{"formula": "Ba4 Ir1 Pt1", "sg": "R-3m, no. 166", "xc": "r2SCAN", "shear modulus G [GPa]": 6, "Young's modulus of elasticity [GPa]": 16}
{"formula": "Cr3BeN", "sg": "Cmcm", "xc": "r2SCAN", "shear modulus G [GPa]": 119, "Young's modulus of elasticity [GPa]": 270}
{"formula": "Ir3 Li1 O8", "sg": "C2/m, no. 12", "xc": "r2SCAN", "shear modulus G [GPa]": 91, "Young's modulus of elasticity [GPa]": 235}
{"formula": "boron oxyfluoride", "sg": "Pca2₁, no. 29", "xc": "r2SCAN", "shear modulus G [GPa]": 36, "Young's modulus of elasticity [GPa]": 81}
{"formula": "Mg1 Nb6 O16", "sg": "P1, no. 1", "xc": "r2SCAN", "shear modulus G [GPa]": 71, "Young's modulus of elasticity [GPa]": 187}
{"formula": "As1 Pt5 Se3", "sg": "Pc, no. 7", "xc": "r2SCAN", "shear modulus G [GPa]": 52, "Young's modulus of elasticity [GPa]": 139}
{"formula": "Be5 Pd1", "sg": "F-43m, no. 216", "xc": "r2SCAN", "shear modulus G [GPa]": 142, "Young's modulus of elasticity [GPa]": 325}
{"formula": "Al9 Co2 Sr1", "sg": "P6/mmm, no. 191", "xc": "r2SCAN", "shear modulus G [GPa]": 68, "Young's modulus of elasticity [GPa]": 163}
{"formula": "Tc1 Ti3 Zn1", "sg": "I4mm, no. 107", "xc": "r2SCAN", "shear modulus G [GPa]": 61.6, "Young's modulus of elasticity [GPa]": 162}
{"formula": "Co1 Te3", "sg": "Pnnm, no. 58", "xc": "r2SCAN+rVV10", "shear modulus G [GPa]": 41, "Young's modulus of elasticity [GPa]": 102}
{"formula": "Au1 Mn3 Te4 Tl1", "sg": "Ima2, no. 46", "xc": "r2SCAN+rVV10", "shear modulus G [GPa]": 8, "Young's modulus of elasticity [GPa]": 21}
{"formula": "Ag2 Ca1 Na1", "sg": "Fm-3m, no. 225", "xc": "r2SCAN", "shear modulus G [GPa]": 13.2, "Young's modulus of elasticity [GPa]": 35.3}
{"formula": "C1 Dy8 P6", "sg": "Fm-3m, no. 225", "xc": "r2SCAN", "shear modulus G [GPa]": 60, "Young's modulus of elasticity [GPa]": 146}
{"formula": "Dy4 Hf1 Mo3 O14", "sg": "R-3, no. 148", "xc": "r2SCAN+U", "shear modulus G [GPa]": 95, "Young's modulus of elasticity [GPa]": 246}
{"formula": "Ca1 Mg1 O4 Zn2", "sg": "Pmn2₁, no. 31", "xc": "r2SCAN", "shear modulus G [GPa]": 33, "Young's modulus of elasticity [GPa]": 92}
{"formula": "As1 Cs1 Ga1 Sb3", "sg": "Pnma, no. 62", "xc": "r2SCAN+rVV10", "shear modulus G [GPa]": 20, "Young's modulus of elasticity [GPa]": 48}
{"formula": "K2LiSbSe2S2", "sg": "Fmm2", "xc": "r2SCAN+rVV10", "shear modulus G [GPa]": 14.7, "Young's modulus of elasticity [GPa]": 36.3}
{"formula": "Br1 O1 P1", "sg": "P2₁2₁2₁, no. 19", "xc": "r2SCAN+rVV10", "shear modulus G [GPa]": 8, "Young's modulus of elasticity [GPa]": 19}
{"formula": "trisodium phosphate", "sg": "I-42m, no. 121", "xc": "r2SCAN", "shear modulus G [GPa]": 24, "Young's modulus of elasticity [GPa]": 63}
{"formula": "Al3 Sb4", "sg": "R3m, no. 160", "xc": "r2SCAN+rVV10", "shear modulus G [GPa]": 31, "Young's modulus of elasticity [GPa]": 78}
{"formula": "yttrium monotelluride", "sg": "P6₃/mmc, no. 194", "xc": "r2SCAN+rVV10", "shear modulus G [GPa]": 34, "Young's modulus of elasticity [GPa]": 86}
{"formula": "Mg1 N3 Zr2", "sg": "Pnma, no. 62", "xc": "r2SCAN", "shear modulus G [GPa]": 168, "Young's modulus of elasticity [GPa]": 405}
{"formula": "LiCaMg4Pd", "sg": "Cmcm", "xc": "PBEsol", "shear modulus G [GPa]": 18, "Young's modulus of elasticity [GPa]": 46}
{"formula": "Hf2NiPdGe2", "sg": "P-4m2", "xc": "r2SCAN", "shear modulus G [GPa]": 75, "Young's modulus of elasticity [GPa]": 192}
{"formula": "Ba2 Bi2 Ca1", "sg": "I-42d, no. 122", "xc": "r2SCAN+rVV10", "shear modulus G [GPa]": 15, "Young's modulus of elasticity [GPa]": 37}
{"formula": "Li2Si2O5", "sg": "P21/c", "xc": "r2SCAN", "shear modulus G [GPa]": 43, "Young's modulus of elasticity [GPa]": 102, "experiment": "Li2Si2O5 (amorphous): shear modulus 30 GPa, Young's modulus 81.1 GPa"}
{"formula": "Be2SiO4", "sg": "I-42d", "xc": "r2SCAN", "shear modulus G [GPa]": 128, "Young's modulus of elasticity [GPa]": 317, "experiment": "Be2SiO4 (R-3): shear modulus 98.9 GPa (isotropic average of measured elastic constants)"}
{"formula": "AlVO4", "sg": "Cmm2", "xc": "r2SCAN", "shear modulus G [GPa]": 116, "Young's modulus of elasticity [GPa]": 293}
{"formula": "Ru5 Si3", "sg": "Pbam, no. 55", "xc": "r2SCAN", "shear modulus G [GPa]": 123, "Young's modulus of elasticity [GPa]": 320}
{"formula": "As4 Os1", "sg": "P2₁/c, no. 14", "xc": "r2SCAN+rVV10", "shear modulus G [GPa]": 86, "Young's modulus of elasticity [GPa]": 212}
{"formula": "Al2 As3 Ga1 Si2", "sg": "R3m, no. 160", "xc": "r2SCAN+rVV10", "shear modulus G [GPa]": 50, "Young's modulus of elasticity [GPa]": 124}
{"formula": "Al2 Li1 N4 Nb1", "sg": "P2₁, no. 4", "xc": "r2SCAN", "shear modulus G [GPa]": 76, "Young's modulus of elasticity [GPa]": 193}